Computed values

compound & symmetry & system & method & remark & result & observed \\
\hline
CH$_{3}$SnNO & Pnma, No. 62 & - & HSE06+D3(BJ) & - & effective mass of electrons 1.16 m0 & - \\
W$_{2}$ReSSe$_{5}$ & Cm, No. 8 & biaxially strained by -3% in the (001) plane & r2SCAN+rVV10 & - & average DOS within approximately ±0.2 eV of the Fermi level 0.328 states/eV per atom & - \\
SrLi$_{2}$S$_{2}$ & I4$_{1}$/amd, No. 141 & - & SevenNet-0+D3(BJ) (machine-learned potential) & - & second-order elastic constant C$_{44}$ 10.42 GPa; Hill-averaged Poisson ratio 0.316; polycrystalline longitudinal elastic wave velocity v$_{l}$ 5.157 km s⁻¹; v$_{t}$ (polycrystal) 2.677 km s⁻¹; Debye temperature from elastic wave velocities 319.0 K & - \\
HfRuRhIn & P$\bar{4}$3m, No. 215 & - & DFT-LDA & doubtful: it includes the strain energy of another functional's geometry & formation energy per atom -0.66 eV per atom & - \\
Si$_{2}$HCl$_{5}$ & P2$_{1}$/c, No. 14 & +3.6% [001] uniaxial strain, lateral dimensions fixed & HSE06+D3 & - & theoretical min. direct gap 6.216 eV & - \\
C$_{12}$H$_{12}$Cl$_{4}$N$_{2}$Pt & P$\bar{1}$, No. 2 & - & HISS & - & effective mass of electrons 0.94 m0 & - \\
Sr$_{4}$Pd$_{2}$Au & R$\bar{3}$m, No. 166 & R$\bar{3}$m ordering, 50% unlike pairs & PET-OMat-S (machine-learned potential) & - & V/N 31.1 Å³ per atom & - \\
CoCuAl$_{12}$ & R$\bar{3}$, No. 148 & - & DFT (PBEsol) & - & average DOS within approximately ±0.4 eV of the Fermi level 0.403 states/eV per atom & - \\
MnNiS$_{2}$O$_{8}$ & P$\bar{3}$m1, No. 164 & - & HSE12s & - & V/N 11.5 Å³ per atom & - \\
ordered PbS$_{0.2}$Te$_{0.8}$ & R$\bar{3}$m, No. 166 & biaxially strained by +1.5% in the (11$\bar{2}$0) plane & DFT (r2SCAN) & - & unit-cell edge length c 56.38 Å; mass density 7.775 g/cm³; average nearest-neighbor distance 3.191 Å; minimum first-shell distance around S 3.039 Å; longest S bond length in the first coordination shell 3.137 Å; ε$_{⊥}$ (normal to the (11$\bar{2}$0) plane) -1.076 % & - \\
Sr$_{4}$Al$_{2}$C & I4$_{1}$/amd, No. 141 & constrained to the Sr$_{4}$In$_{2}$C lattice & MS-PBEl & - & theoretical electronic band gap 0.00 eV & - \\
SeOCl$_{2}$ & P2$_{1}$/m, No. 11 & pressurized to 2 GPa & r2SCAN+D3(BJ) & - & longest Se bond length in the first coordination shell 1.609 Å; volumetric strain -11.97 % & - \\
LiNdSe2 & R-3m & - & MS1 & - & V/N 24.7 Å³ per atom & - \\
C2H8Cl2N4Te2Zn & P-1 & - & rVV10 & without LO-TO splitting & top zone-centre optical mode 3538 cm^-1 & - \\
Y$_{2}$AlBN$_{4}$ & P$\bar{6}$m2, No. 187 & - & DFT (r2SCAN) & - & average DOS within approximately ±0.2 eV of the Fermi level 0.516 states/eV per atom & - \\
lutetia & Cmcm, No. 63 & biaxially strained by -1% in the (010) plane & DFT (r2SCAN) & - & photon energy at which the absorption coefficient reaches 10 μm⁻¹ 4.378 eV; reflectance R at λ = 589 nm 13.49 %; 589 nm refractive index 2.161; 589 nm extinction coefficient 0.000; 193 nm refractive index 2.574; 193 nm extinction coefficient 0.434 & unstrained Lu2O3 (C, Ia-3): refractive index = 1.927 (at 589 nm) \\
ZnTeSe2 & C2/m & - & vdW-DF3-opt2 & - & average DOS within approximately ±0.2 eV of the Fermi level 0.163 states/eV per atom; mean magnitude of the group velocity on the Fermi surface 4.109 10⁵ m/s & - \\
TiSi$_{4}$C$_{5}$ & R3m, No. 160 & +1% uniaxial deformation along [1$\bar{1}$00] & DFT-LDA & - & theoretical min. direct gap 1.200 eV & - \\
C$_{7}$H$_{7}$ClN$_{2}$O & P$\bar{1}$, No. 2 & - & vdW-DF3-opt2 & - & theoretical electronic band gap 2.59 eV & - \\
TaNi6Sb & P4/mmm & - & DFT (PBEsol) & - & formation energy per atom -0.27 eV per atom & - \\
CaMgMo$_{2}$N$_{6}$ & P1, No. 1 & biaxially strained by +2% in the (010) plane & DFT (PBEsol) & doubtful: it relaxed to a cell whose proportions differ from the given one's by over 8% & m$_{h}$* (harmonic average over directions) 0.980 m0; strain-induced change in total energy 5.405 meV/atom; mean biaxial stress (tension positive) 3.293 GPa & - \\
V4Cr & R-3m & - & DFT (r2SCAN) & - & theoretical electronic band gap 0.00 eV & - \\
Ca2MoO5 & C2 & - & DFT-LDA & doubtful: it includes the strain energy of another functional's geometry & formation energy per atom -2.98 eV per atom & - \\
C15 YCo$_{2}$ & - & - & DFT (r2SCAN) & - & V/N 15.4 Å³ per atom & volume = 15.65 Å³/atom (diffraction) \\
YCu$_{4}$Al$_{2}$ & I4/mmm, No. 139 & biaxially strained by -2.4% in the (001) plane & PET-MAD-S 1.6 (machine-learned potential) & - & strain-induced change in total energy 15.64 meV/atom; mean biaxial stress (tension positive) -7.423 GPa & - \\
PbGe2Si5 & Pmm2 & at 2 GPa & hybrid DFT (HSE06) & - & photon energy at which the absorption coefficient reaches 10 μm⁻¹ 2.261 eV; reflectance R at λ = 589 nm 39.65 %; 589 nm refractive index 4.377; 193 nm refractive index 1.149; 193 nm extinction coefficient 2.965 & - \\
CH$_{3}$N$_{3}$O$_{2}$Se & P$\bar{1}$, No. 2 & pressurized to 8 GPa & PET-OMat-S+D3(BJ) (machine-learned potential) & - & V/N 9.3 Å³ per atom & - \\
ordered Zn$_{0.5}$Cd$_{0.5}$Se$_{2}$ & P2$_{1}$/c, No. 14 & applied [001]–[010] shear of +2.25% & DFT (PBEsol) & - & theoretical min. direct gap 0.859 eV & - \\
LaNiGa$_{3}$ & I4mm, No. 107 & +1.5% uniaxial deformation along [001] & PBEsol+DMFT & - & theoretical electronic band gap 0.00 eV & - \\
Y$_{3}$TiN & Pm$\bar{3}$m, No. 221 & - & DFT-LDA & doubtful: it includes the strain energy of another functional's geometry & formation energy per atom -0.59 eV per atom & - \\
LiH$_{4}$PCO$_{3}$ & P2$_{1}$/c, No. 14 & +2.4% uniaxial deformation along [010] & DFT-LDA & - & effective mass of electrons 0.61 m0 & - \\
PdAgZnIn & F-43m & - & PET-OMat-S (machine-learned potential) & - & V/N 17.2 Å³ per atom & - \\